| Compound | Symmetry | lab value | Theory | Remark | Magnetic moment [Bohr magnetons per atom] |
|---|---|---|---|---|---|
| Sr5As2S2 | P21/c | - | r2SCAN+rVV10 | - | 0.00 |
| calcium ruthenium oxide Ca₂RuO₅ | P2₁/c | - | r2SCAN+rVV10 | - | 0.25 |
| copper indium zirconium telluride CuInZrTe₄ | Pc | - | r2SCAN+rVV10 | - | 0.00 |
| Ca-La-Ru-Pb compound Ca₂La₃RuPb₃ | P6₃/mcm | - | r²SCAN | - | 0.00 |
| gallium aluminum telluride GaAlTe₂ | P2₁ | - | r2SCANh | - | 0.00 |
| pyrite iridium diselenide | - | - | r2SCAN+rVV10 | - | 0.00 |
| FeAgAl2 | Pmmn | - | r²SCAN | - | 0.00 |
| Ba4Mn2TiSnO11 | P42/mmc | - | r²SCAN | - | 0.00 |
| gallium aluminum arsenide Ga₄AlAs₅ | I4̄m2 | - | r²SCAN | - | 0.00 |
| zinc scandium selenide ZnSc₂Se₄ | Fd3̄m | - | r²SCAN | - | 0.00 |
| CoNb8N9 | P-6m2 | - | r²SCAN | the magnetic order is undecided | 0.00 |
| Y-Co-Ni compound Y₄Co₃Ni | Cc | - | r²SCAN | the magnetic order is undecided | 0.11 |
| strontium cobalt oxide Sr₃Co₂O₆ | Ccce | Sr3Co2O6 (R-3c): saturation moment per atom 0.4091 μB (powder, in a saturating field, SQUID magnetometry) | r2SCAN+U | - | 0.00 |
| lithium scandium tungsten silicide Li₃Sc₅W₁₂Si₁₆ | P1 | - | PBEsol | - | 0.00 |
| Ba-Bi compound Ba₃Bi₂ | Pnma | - | r2SCAN+rVV10 | - | 0.00 |
| yttrium manganese nitride Y₄MnN₅ | Immm | - | r²SCAN | - | 0.00 |
| Ni₄AlGeO₈ | R3m | - | r2SCAN+U | - | 0.21 |
| TaW2N5 | P21/c | - | r²SCAN | - | 0.00 |
| francium tungsten chloride FrWCl₇ | P6₃/mmc | - | r²SCAN | - | 0.00 |
| fcc iridium | - | - | r²SCAN | - | 0.00 |
| SrFeSi2O6 | C2/c | - | r2SCAN+U | - | 0.00 |
| Sc₂O₃ (scandium oxide) | Pmma | - | r²SCAN | - | 0.00 |
| Ba-Pt-Cd compound BaPtCd | F4̄3m | - | r2SCAN+rVV10 | - | 0.00 |
| scandium zirconium nitride Sc₄ZrN₂ | R3m | - | r²SCAN | the magnetic order is undecided | 0.04 |
| Nb5S8 | P312 | - | r2SCAN+rVV10 | the magnetic order is undecided | 0.03 |
| hafnium zirconium cobalt silicide HfZrCo₄Si₂ | P4/mmm | - | r²SCAN | - | 0.50 |
| iron cobalt nitride Fe₃Co₃N₂ | P321 | - | r²SCAN | - | 0.00 |
| barium calcium yttrium carbide Ba₂CaY₂C₃ | P6₃/mmc | - | r²SCAN | - | 0.00 |
| Pt₈ReO₄(PO₄)(SO₄)₆ | P2 | - | r²SCAN | - | 0.00 |
| IrAsP | P2₁/c | - | r²SCAN | - | 0.00 |
| chromium silicide CrSi₃ | P1̄ | - | r²SCAN | the magnetic order is undecided | 0.01 |
| Ac₂Si₃O₉ | I23 | - | r²SCAN | - | 0.00 |